Calculated properties

| formula | symmetry | system | functional | remark | result | measured |
|---|---|---|---|---|---|---|
| hexagonal Co$_2$AgPd | No. 187 | +1.6% uniaxial strain along [1-100] | PBE | - | lattice constant a 2.729 Å; lattice constant c 26.44 Å; density 9.816 g/cm³; mean distance to the nearest neighbour 2.651 Å; shortest distance from Pd to its first shell of neighbours 2.623 Å; longest distance from Pd to its first shell of neighbours 2.729 Å | - |
| rutile HfO2 | P42/mnm | +3.6% biaxial strain in the (001) plane | PBE | - | volume 13 Å³/atom | unstrained HfO2 (P21/c): volume 11.53 Å³/atom (diffraction) |
| cubic WO$_3$ (tungsten(VI) oxide) | No. 221 | - | PBE | - | shear modulus (Hill average) 127.1 GPa; Young's modulus (Hill average) 322.7 GPa; energy relative to the P4/ncc structure 31.57 meV/atom; Poisson's ratio (Hill average) 0.269; longitudinal speed of sound in a polycrystal 7.653 km/s | - |
| orthorhombic ordered Hf$_{0.25}$Zr$_{0.75}$O$_2$ | No. 38 | -2% biaxial strain in the (001) plane | PET-MAD-S 1.6+D3(BJ) (machine-learned potential) | - | volume 11 Å³/atom | - |
| delafossite copper indium oxide | - | +2% biaxial strain in the (0001) plane | LDA | - | theoretical smallest direct gap 0.500 eV | - |
| orthorhombic SrFePt | No. 74 | +2.4% uniaxial strain along [100] | PBEsol | - | net magnetic moment 0.9 μB/atom | - |
| trigonal Sr$_3$ZrTi$_2$O$_9$ | No. 164 | +0.75% biaxial strain in the (11-20) plane | PBEsol | doubtful | hole mass (harmonic mean over directions) 1.178 m_e | - |
| monoclinic ordered Cd$_{0.5}$Zn$_{0.5}$S | No. 8 | - | PET-OMat-S (machine-learned potential) | - | volume 23 Å³/atom | - |
| BN (boron nitride) | - | atomically thin sheet | PET-OMat-S (machine-learned potential) | - | formation energy -1.3 eV/atom | - |
| β-NiZn | No. 221 | - | PBE | - | volume 12 Å³/atom | volume 12.30 Å³/atom (diffraction) |
| PbBr2 | P3m1 | - | HSE03 | - | theoretical band gap 3.2 eV | PbBr2 (Pnma): band gap 4.1 eV (8 K, two-photon excitation spectroscopy) |
| triclinic YSc$_2$GaN$_4$ | No. 1 | - | PET-OMat-S (machine-learned potential) | - | lowest optical phonon at the zone centre (negative if imaginary) 115.2 cm⁻¹ | - |
| cubic Li$_2$AgSn | No. 216 | - | MACE-MPA-0 (machine-learned potential) | - | formation energy -0.4 eV/atom | - |
| orthorhombic Al$_3$P$_2$As | No. 44 | - | PBE+D3(BJ) | doubtful | mean electron effective mass 0.32 m_e | - |
| hexagonal Co$_4$MgGe | No. 187 | - | LDA | - | net magnetic moment 0.6 μB/atom | - |
| tetragonal ordered In$_{0.5}$Ga$_{0.25}$Al$_{0.25}$Sb | No. 115 | - | PW91 | doubtful: the gap is so narrow that the bands may be crossed or inverted | theoretical smallest direct gap 0.077 eV | - |
| tetragonal Cu$_2$WS$_4$ (copper tungsten sulfide) | No. 111 | +1.5% biaxial strain in the (001) plane | PBE+D3(BJ) | - | volume 21 Å³/atom | - |
| Al4PSb3 | P-4m2 | +4.5% shear strain between [001] and [110] | PBEsol | - | lowest optical phonon at the zone centre (negative if imaginary) 53.92 cm⁻¹ | - |
| Y3TiO6 | P-62m | +2.25% biaxial strain in the (0001) plane, other dimensions held | PBEsol | - | density of states within about 0.2 eV of the Fermi level 0.473 states/eV per atom; spin polarisation near the Fermi level 71.35 %; largest spin moment on one atom 0.505 μB; energy relative to the unstrained cell 10.83 meV/atom; mean in-plane stress, positive in tension 4.646 GPa | - |
| LiGaO2 | P4/mmm | - | PBE+D3 | doubtful | theoretical band gap 0.9 eV | LiGaO2 (Pna21): band gap 5.2 eV |
| orthorhombic tridymite (silica) | No. 20 | +3% biaxial strain in the (100) plane | PET-OMAD-S (machine-learned potential) | - | volume 17 Å³/atom | unstrained SiO2 (C2221): volume 15.08 Å³/atom (diffraction) |
| InAl2P2As | P3m1 | - | PBEsol | - | mean electron effective mass 0.34 m_e | - |
| tetragonal ordered Si$_{0.5}$Sn$_{0.5}$ | No. 119 | - | PBE | - | volume 22 Å³/atom | - |
| Ba2Hf2P3I3 | P-6m2 | - | PBEsol | - | formation energy -1.0 eV/atom | - |